First-principles data

Within DD-r2SCANH with spin-orbit coupling, tetragonal PbLi2SiO4 (I-42m) is found to have a calculated bandgap of 4.72 eV.
Within DFT-r2SCAN, InTlS2-III (P63/mmc) is found to have a calculated bandgap of 0.68 eV. Experimentally, InTlS2 (layered, C2/c) has a band gap of 2.28 eV (fundamental absorption edge).
Within DFT-HSE06, hexagonal CaBaAs2 (P-62m) is found to have a calculated bandgap of 0.57 eV.
Within DFT-HSE06, trigonal Ge2Sb2Se5 (P-3m1) is found to have a calculated bandgap of 0.35 eV.
Within GW (G₀W₀@r2SCAN), tetragonal MgK2Cl4 (I4/mmm) (start: r²SCAN) is found to have a calculated bandgap of 8.33 eV.
rhombohedral Cu3Na2KP2 (R-3m) was studied in HSE06 with spin-orbit coupling, where its calculated bandgap equals 1.23 eV.
Within DD-r2SCANH with spin-orbit coupling, CsTlO (P3m1) is found to have a calculated bandgap of 2.64 eV.
monoclinic ThCu2Tl2Te4 (C2/m) was studied in r2SCAN+rVV10, where its calculated bandgap equals 0.67 eV.